First-principles data

Task: estimate the PET-OMAD-S (machine-learned potential) result for In2PSb [P3m1].
Answer: volume per atom 29.8 Å3/atom

Task: estimate the r2SCAN result for MnZn [Pm3̄m] (+2% biaxial strain in the (110) plane, other dimensions held) (remark: doubtful).
Answer: strain energy per atom 8.752 meV per atom and half-trace of the in-plane stress tensor (compression negative) 4.461 GPa

Task: estimate the EAM (force field) result for Fe₂PtPd [Pmmm].
Answer: G_VRH 57.66 GPa, E_VRH 156.9 GPa, Poisson's ratio from the Hill-averaged bulk and shear moduli 0.360, polycrystalline longitudinal sound velocity 4.475 km/s, shear sound speed (polycrystalline) 2.091 km/s and Debye temperature Θ_D from the average sound velocity 298.0 K

Task: estimate the MACE-MPA-0 (machine-learned potential) result for BaSrTiSnO₆ [Pmm2].
Answer: ΔE_f -2.79 eV atom⁻¹

Task: estimate the PBE+D3(BJ) result for Mo₂TeS₃ [Cm] (+1% uniaxial strain along [001]).
Answer: conduction-band effective mass 0.59 m₀

Q: What does GW (G₀W₀@PBE) give for CaBe₂As₂ [P3̄m1]?
A: The calculated band gap is 1.46 eV.

Q: What does PBEsol give for InNaO [P4/mmm]?
A: The lattice parameter a is 3.346 Å, the unit cell dimension c is 4.445 Å, the ρ is 5.131 g cm⁻³ and the average nearest-neighbor distance is 2.270 Å.

Task: estimate the PBEsol result for low cristobalite (silica).
Answer: calculated band gap 5.77 eV
Experimentally, SiO2 (phase not stated) has a band gap of 9.0 eV (300 K).

Q: What does r2SCAN+D3(BJ) give for potassium iodide [Fm3̄m]?
A: The calculated band gap is 4.68 eV.
As measured, it has a band gap of 6.2 eV (rocksalt).

Task: estimate the PBE result for rocksalt lithium chloride (+1% biaxial strain in the (001) plane).
Answer: strain energy per atom 0.610 meV per atom and half-trace of the in-plane stress tensor (compression negative) 0.559 GPa

Q: What does SevenNet-l3i5 (machine-learned potential) give for ScHf4N5 [I4/m] (-1% uniaxial strain along [110])?
A: The volume per atom is 11.6 Å3/atom.

Q: What does PBE give for In₂AlPAs₂ [Cm] (at 8 GPa)?
A: The volume per atom is 23.6 Å3/atom.